{"formula": "tetragonal InV2", "sg": "I4/mmm", "xc": "HSEsol", "calculated band gap [eV]": 0.00}
{"formula": "cubic TaAlBa2O6", "sg": "Fm-3m", "xc": "PET-OMAD-S (machine-learned potential)", "bulk modulus [GPa]": 168}
{"formula": "Ga2Al3PSb4", "sg": "R3m", "case": "+4.5% shear strain between [0001] and [11-20]", "xc": "r²SCAN", "energy relative to the unstrained cell [meV/atom]": 5.485, "shear stress [GPa]": 1.430}
{"formula": "stannite-type SnZnCu2Se4", "xc": "r²SCAN", "volume [Å³ per atom]": 23.1, "experiment": "volume = 22.93 Å³/atom (diffraction)"}
{"formula": "tetragonal Zn3Cd2S4Se", "sg": "I-4m2", "xc": "GGA-PBEsol", "hole mass (harmonic mean over directions) [m_e]": 0.321, "shear modulus (Hill average) [GPa]": 24.11, "Young's modulus (Hill average) [GPa]": 64.76, "elastic constant C11 [GPa]": 109.1, "elastic constant C12 [GPa]": 36.15}
{"formula": "orthorhombic SnHfO4", "sg": "Cmmm", "case": "-0.5% biaxial strain parallel to (001)", "xc": "GGA-PBEsol", "energy relative to the unstrained cell [meV/atom]": 0.743, "mean in-plane stress, positive in tension [GPa]": -1.736}
{"formula": "tetragonal LaRbF4", "sg": "P4/mmm", "xc": "r²SCAN", "volume [Å³ per atom]": 18.2, "experiment": "LaRbF4 (Pnma): volume = 16.84 Å³/atom (295 K, diffraction)"}
{"formula": "monoclinic KSbS2", "sg": "C2/c", "case": "uniaxial strain ∥ [010]: +0.75%", "xc": "r²SCAN", "calculated smallest direct gap [eV]": 1.909, "experiment": "unstrained KSbS2 (C2/c): band gap = 1.67 eV (polycrystal, 300 K, database entry flagged as not calculated)"}
{"formula": "orthorhombic Al2CuIrW2", "sg": "F222", "xc": "PET-OMAD-S (machine-learned potential)", "bulk modulus [GPa]": 216}
{"formula": "triclinic SrBO3", "sg": "P1", "xc": "LDA", "volume [Å³ per atom]": 12.9}
{"formula": "triclinic AlAgSiTe3Se", "sg": "P1", "xc": "r²SCAN", "mean distance from Se to its 3 nearest neighbours [Å]": 2.483}
{"formula": "monoclinic CdPb3Te4", "sg": "C2/m", "xc": "PET-OMAD-S (machine-learned potential)", "shear modulus (Hill average) [GPa]": 17.93, "Young's modulus (Hill average) [GPa]": 47.25, "Poisson's ratio (Hill average)": 0.318, "longitudinal speed of sound in a polycrystal [km/s]": 2.867, "transverse speed of sound in a polycrystal [km/s]": 1.482, "elastic Debye temperature [K]": 156.2}
{"formula": "orthorhombic AgLiSe", "sg": "Cmme", "xc": "MACE-MPA-0 (machine-learned potential)", "volume [Å³ per atom]": 22.7}
{"formula": "hexagonal Cu5Si", "sg": "P-62m", "case": "uniaxial strain ∥ [11-20]: -2%", "xc": "HSE", "volume [Å³ per atom]": 12.0}
{"formula": "orthorhombic CuTa", "sg": "Cmcm", "xc": "GGA-PBEsol", "volume [Å³ per atom]": 14.6}
{"formula": "monoclinic Ti4AsSbBi2", "sg": "P2/m", "xc": "rev-vdW-DF2", "remark": "doubtful: it includes the strain energy of another functional's geometry", "energy of formation [eV per atom]": -0.35}